Computed values

compound	symmetry	case	lab value	method	remark	result
CeB6	Pm-3m	-0.5% uniaxial strain along [111]	-	DFT (LDA)	doubtful	N(E) within ~0.2 eV of EF 0.762 states/eV per atom; spin polarisation in the vicinity of the Fermi level 60.65 %
V4P2O	P-6m2	at 10 GPa	-	DFT (LDA)	-	N(E) within ~0.2 eV of EF 1.094 states/eV per atom
Ru2N	R-3m	-	-	DFT-PBEsol	-	N(E) within ~0.2 eV of EF 1.061 states/eV per atom; average electron speed at the Fermi level 4.342 10⁵ m/s
tetrataenite (NiFe)	-	-	NiFe (alloy, Fm-3m): ordered moment 2.6 μB (for Fe, neutron diffuse scattering)	DFT-PBE	-	N(E) within ~0.2 eV of EF 0.636 states/eV per atom; average electron speed at the Fermi level 4.843 10⁵ m/s; spin polarisation in the vicinity of the Fermi level -51.57 %; maximum atom-resolved spin moment 2.834 Bohr magnetons
TaSi	P63/mmc	at 1.5 GPa	-	DFT-PBE	-	N(E) within ~0.2 eV of EF 0.827 states/eV per atom
Ta2WMo2	Fmmm	-	-	DFT-PBE	-	N(E) within ~0.2 eV of EF 0.538 states/eV per atom
CdPtInPb	F-43m	-	-	PBE+SOC	-	N(E) within ~0.2 eV of EF 0.541 states/eV per atom; average electron speed at the Fermi level 8.309 10⁵ m/s
Ti3CrN4	Pm-3m	-	-	DFT-r2SCAN	-	N(E) within ~0.2 eV of EF 0.392 states/eV per atom; spin polarisation in the vicinity of the Fermi level 0.15 %; maximum atom-resolved spin moment 2.662 Bohr magnetons
AgInSe2	P4/nmm	+1.5% biaxial strain in the (001) plane	-	RPBE	-	N(E) within ~0.2 eV of EF 0.300 states/eV per atom
RuNi2Si	Fm-3m	-	-	LAK	-	N(E) within ~0.2 eV of EF 0.948 states/eV per atom; average electron speed at the Fermi level 1.995 10⁵ m/s
TaReMo2P4	Pmm2	-	-	DFT-PBEsol	-	N(E) within ~0.2 eV of EF 0.376 states/eV per atom
NbW3Se6Te2	-	atomically thin sheet	-	DFT (LDA)	-	N(E) within ~0.2 eV of EF 0.507 states/eV per atom
MgLu2C2	P-3m1	-	-	revPBE	-	N(E) within ~0.2 eV of EF 0.048 states/eV per atom
YHf2Ta	Pmm2	-1.6% biaxial strain in the (001) plane	-	DFT-PBE	-	N(E) within ~0.2 eV of EF 1.025 states/eV per atom; strain energy 6.895 meV atom⁻¹; average in-plane stress (tensile positive) -2.925 GPa
AuMn2TiO4	Pmmm	-	-	DFT-PBEsol	-	N(E) within ~0.2 eV of EF 0.215 states/eV per atom; spin polarisation in the vicinity of the Fermi level -63.95 %; maximum atom-resolved spin moment 3.904 Bohr magnetons
W6RhPt	P4/mmm	+1% biaxial strain in the (001) plane	-	DFT (LDA)	-	N(E) within ~0.2 eV of EF 0.912 states/eV per atom
VTa2NbN4	P3m1	at 6 GPa	-	DFT (LDA)	-	N(E) within ~0.2 eV of EF 0.338 states/eV per atom
PtCuAl2	P2/m	+3% biaxial strain in the (001) plane	-	DFT (LDA)	-	N(E) within ~0.2 eV of EF 0.350 states/eV per atom; average electron speed at the Fermi level 7.073 10⁵ m/s; strain energy 21.42 meV atom⁻¹; average in-plane stress (tensile positive) 7.932 GPa
NbSn2STe4Se	-	atomically thin sheet	-	revPBE	doubtful	N(E) within ~0.2 eV of EF 0.263 states/eV per atom
SrMn2As2	P-3m1	-2% biaxial strain in the (0001) plane	unstrained SrMn2As2 (trigonal CaAl2Si2-type, P-3m1): ordered moment 3.6 μB (for Mn, neutron diffraction)	DFT (LDA)	not the ground state	N(E) within ~0.2 eV of EF 0.766 states/eV per atom; spin polarisation in the vicinity of the Fermi level 21.35 %; maximum atom-resolved spin moment 1.995 Bohr magnetons
NbAg	Cmmm	-	-	WC	-	N(E) within ~0.2 eV of EF 0.947 states/eV per atom; average electron speed at the Fermi level 5.327 10⁵ m/s
FePtNi6	P4/mmm	-	-	WC	-	N(E) within ~0.2 eV of EF 1.231 states/eV per atom; spin polarisation in the vicinity of the Fermi level -60.25 %; maximum atom-resolved spin moment 2.787 Bohr magnetons
TaMo2	I4/mmm	-	-	DFT-PBE	-	N(E) within ~0.2 eV of EF 0.431 states/eV per atom; average electron speed at the Fermi level 7.613 10⁵ m/s
MnRuAs	P-62m	-1.5% biaxial strain in the (0001) plane	-	DFT-PBEsol	-	N(E) within ~0.2 eV of EF 0.580 states/eV per atom; spin polarisation in the vicinity of the Fermi level -4.47 %; maximum atom-resolved spin moment 3.375 Bohr magnetons; strain energy 6.389 meV atom⁻¹; average in-plane stress (tensile positive) -4.541 GPa
Ti3VSi4	Pmmm	-3% biaxial strain in the (010) plane	-	WC	-	N(E) within ~0.2 eV of EF 0.643 states/eV per atom
Ti2SiGe	Pmma	+4.5% biaxial strain in the (100) plane	-	PW91	-	N(E) within ~0.2 eV of EF 0.420 states/eV per atom; strain energy 25.88 meV atom⁻¹; average in-plane stress (tensile positive) 5.260 GPa
CoCuAl	Imma	at 12 GPa	-	DFT-PBE	-	N(E) within ~0.2 eV of EF 0.559 states/eV per atom; spin polarisation in the vicinity of the Fermi level -26.45 %; maximum atom-resolved spin moment 0.939 Bohr magnetons
Hf2NbTi2C5	R3m	-1.5% biaxial strain in the (0001) plane	-	DFT-PBE	-	N(E) within ~0.2 eV of EF 0.234 states/eV per atom; strain energy 9.222 meV atom⁻¹; average in-plane stress (tensile positive) -8.756 GPa
Zr2CS MAX phase	P6_3/mmc	at 5 GPa	-	DFT-PBEsol	-	N(E) within ~0.2 eV of EF 0.188 states/eV per atom
Ti3Te4	C2/m	+1% biaxial strain in the (001) plane, other dimensions held	-	DFT-PBE	-	N(E) within ~0.2 eV of EF 0.984 states/eV per atom; strain energy 1.868 meV atom⁻¹; average in-plane stress (tensile positive) 1.254 GPa
InBNSb	P3m1	-1.2% biaxial strain in the (0001) plane	-	DFT-r2SCAN	-	N(E) within ~0.2 eV of EF 0.115 states/eV per atom; strain energy 3.996 meV atom⁻¹; average in-plane stress (tensile positive) -2.979 GPa
WCrSi4	Cmmm	-	-	DFT-PBEsol	-	N(E) within ~0.2 eV of EF 0.113 states/eV per atom